crystal  space group  system  experiment  method  result
ordered Hf0.5Zr0.5O2  Pmmn, no. 59  (0 1 0)-oriented surface, slab thickness = 7.1 Å  -  LDA  ionization potential (IP) 6.03 eV
PbGe3TeSe3  Cm, no. 8  -  -  PBEsol0  calculated VBM–CBM gap 1.37 eV
Bi2Sb2Se3Te3  Pm  -  -  PBE+D3(BJ)  cell parameter a 7.282 angstrom; unit-cell parameter b 4.206 angstrom; length of lattice vector c 10.02 angstrom; density 7.145 g cm⁻³; mean NN distance 2.946 angstrom; interaxial angle β in the conventional cell 104.0 °
2H epsilon-GaSe  -  2D sheet, 3 ML  bulk GaSe (2H epsilon layered hexagonal, P-6m2): smallest direct gap = 2.02 eV (300 K, optical absorption)  HSE06@PBE  calculated minimum vertical band gap 1.952 eV
Mg2BiSb3O12  Cmm2, no. 35  -  -  r²SCAN+D3(BJ)  V/N 11.5 Å³/atom
Ta3NbAs4P4  Cm  -  -  PBEsol  E_f -0.64 eV atom⁻¹
HfSnO4  Pmma, no. 51  N incorporated on the O sublattice (next to 1 Hf and 1 Sn), 6.25% N-doped  -  r2SCAN  cell parameter a 3.998 angstrom; unit-cell parameter b 6.521 angstrom; length of lattice vector c 9.418 angstrom; doped-site bond distance d_avg, averaged over the 2 nearest neighbours 2.015 angstrom; atomic volume change ΔΩ/Ω_0 0.690 %
Hf3SnSe8  P-3m1, no. 164  2D sheet, 1 ML  -  PBEsol  work function Φ 5.68 eV
ordered Ge0.5Si0.5O2  I41md, no. 109  (1 1 0)-oriented surface, slab thickness = 4.3 Å  -  HSE06  ionization potential (IP) 9.95 eV
BaSrF2I2  R-3m, no. 166  -  -  PET-MAD-S 1.6 (machine-learned potential)  V/N 32.0 Å³/atom
δ′-Ti2N  I41/amd  -  -  PBEsol  DOS at E_F 0.403 states/eV per atom
Ce4IrRuFe2Si4  I-42m, no. 121  -  -  SevenNet-l3i5 (machine-learned potential)  V/N 19.2 Å³/atom